Simulation summary

Ge1 Ru2 Si1 in P4/mmm
functional: SevenNet-l3i5 (machine-learned potential)
formation energy from the elements: -0.4 eV/atom

ScCl3, sheet
functional: WC
remark: doubtful: it includes the strain energy of another functional's geometry
formation energy from the elements: -2.2 eV/atom

Al5 Cu1 Ru1 in P6̄m2
functional: SevenNet-0 (machine-learned potential)
formation energy from the elements: -0.2 eV/atom

Al3 As2 Sb1 in P3m1, same cell size and shape as Ga₃As₂Sb
functional: DFT-PBE
theoretical band-gap energy: 0.8 eV

w-AlN, +2% strain along [0001], no Poisson relaxation
functional: DFT-PBEsol
theoretical band-gap energy: 4.0 eV
experiment: unstrained AlN (adamantine, P63mc): band gap 6.2 eV (300 K)

Hf1 O4 Zr1 in P4̄m2, external pressure of 4 GPa
functional: HSE06@PBE
theoretical minimum direct band gap: 6.428 eV

Mn1 Na1 O2 in P1̄, +1% strain along [001], no Poisson relaxation
functional: HSE03
maximum spin magnetic moment on a single atom: 3.303 μB
experiment: unstrained Mn1 Na1 O2 (P-1): ordered moment 2.92 μB (for Mn, neutron powder diffraction)

As3 O9 V1 in Cc
functional: PBE+U
maximum spin magnetic moment on a single atom: 1.870 μB

Bi2 Li1 Nb1 O6 in Pm, ε_biax = +3% in the (010) plane
functional: DFT-PBE
remark: doubtful
electron effective mass m*: 1.02 m0

Ba1 Nb2 O11 P2 in R3̄m
functional: DFT-PBE
formation energy from the elements: -2.7 eV/atom

Al1 As6 In1 Sc2 Y2 in P2/m
functional: DFT (r2SCAN)
N(E) within ~0.4 eV of EF: 0.152 states/eV per atom

C2 Hf3 In2 Sr3 in P4̄m2
functional: DFT (r2SCAN)
atomic volume: 23 Å^3/atom

Ge4 Si3 Sn1 in R3m, -2.25% (0001) biaxial strain, out-of-plane dimension fixed
functional: DFT (r2SCAN)
theoretical band-gap energy: 0.0 eV

Mo1 S2 Se2 W1 in P3m1
functional: r²SCAN+rVV10
theoretical minimum direct band gap: 1.554 eV
experiment: Mo1 S2 Se2 W1 (alloy, P63/mmc): optical gap 1.74 eV (nanostructure, UV-Vis absorbance)

Cd1 O2 Pb1 in P4mm, external pressure of 6 GPa
functional: rev-vdW-DF2
atomic volume: 15 Å^3/atom

Pb2 S1 Te1 in P4/mmm
functional: CHGNet 0.3.0 (machine-learned potential)
atomic volume: 32 Å^3/atom

K1 Ni2 O4 Rb3 in Amm2, ε_biax = -1.2% in the (001) plane
functional: DFT-PBE
atomic volume: 23 Å^3/atom

Mo1 O6 W1, freestanding sheet, -1.5% in-plane biaxial strain
functional: DFT-PBEsol
average nearest-neighbor distance ⟨dNN⟩: 1.776 Å
distance between the outermost atomic planes: 6.441 Å
distance from tungsten to the closest atom in its first coordination shell: 1.698 Å
longest W bond length in the first coordination shell: 1.942 Å

Hf1 Pt1 Se4 in C2/m
functional: DFT (LDA)
N(E) within ~0.2 eV of EF: 0.139 states/eV per atom

Ni1 Pt1 Te2 in P3̄m1
functional: PET-OMat-S (machine-learned potential)
frequency of the lowest Γ-point optical mode (negative values denote imaginary frequencies): 52.17 1/cm

Al2 As1 P1 in P4̄m2, same cell size and shape as Ga₂PAs
functional: DFT-PBEsol
bulk modulus: 85 GPa

SnGeO4, sheet, +1.6% uniaxial strain along a shortest lattice vector, other dimensions held
functional: hybrid DFT (HSE06)
valence band maximum below the vacuum level: 9.6 eV

Hf1 Se4 Ta1 in P2/m, ε_biax = +1.2% in the (100) plane
functional: LAK
N(E) within ~0.2 eV of EF: 0.337 states/eV per atom

Hg2 Pr1 in P6/mmm
functional: DFT-PBE
remark: not the ground state
maximum spin magnetic moment on a single atom: 2.208 μB

Ge3Si in P3m1
functional: PBE0
theoretical minimum direct band gap: 1.346 eV

BAs in P63/mmc, +3% uniaxial strain along [11-20]
functional: rev-vdW-DF2
E_strain: 14.89 meV per atom
uniaxial normal stress (compression negative): 8.526 GPa

Ge1 N4 Pb2 Zr1 in Cm
functional: DFT-PBEsol
hole effective mass (harmonic mean over directions): 0.808 m0

Al3 Co1 in P4/mmm
functional: DFT (r2SCAN)
atomic volume: 14 Å^3/atom

TiGeO4 in Cmmm
functional: SevenNet-l3i5+D3(BJ) (machine-learned potential)
atomic volume: 10 Å^3/atom

Ag2 Ge1 S4 Zn1 in I4̄, ε_biax = +1.5% in the (001) plane
functional: HSE06@PBE
theoretical minimum direct band gap: 2.055 eV
experiment: unstrained Ag2 Ge1 S4 Zn1 (tetragonal, I-42m): band gap 2.5 eV

C3 Ge2 Si4 Ta1 in R3m
functional: GFN1-xTB (tight binding)
atomic volume: 14 Å^3/atom

zinc-blende SnGe
functional: DFT (LDA)
formation energy from the elements: 0.0 eV/atom